crystal  symmetry  case  method  result  experimental value
BaMg2Sb2  P-3m1  (0001)-plane biaxial strain: +1.6%  PBE+D3  volume 32.9 Å³/atom  unstrained BaMg2Sb2 (P-3m1): volume 31.92 Å³/atom (diffraction)
Al  -  under 5 GPa pressure  PBEsol  electron-phonon coupling constant λ 0.346; electrons' mean free path at 300 K 27.89 nm  Al (Fm-3m) at ambient pressure: electron–phonon coupling constant 0.38 (by McMillan's formula)